r²SCAN+rVV10 run on BeHF in Cmc21 finished: V/N = 8.7 Å³ per atom
r²SCAN+rVV10 run on germanium monoarsenide in No. 5 finished: V/N = 23.1 Å³ per atom
r²SCAN+rVV10 run on barium iron arsenide in No. 139 finished: V/N = 21.1 Å³ per atom; vs measured: volume 20.43 Å³/atom (293 K, diffraction)
r²SCAN+rVV10 run on TlMn3AlO8 in R-3m finished: V/N = 14.2 Å³ per atom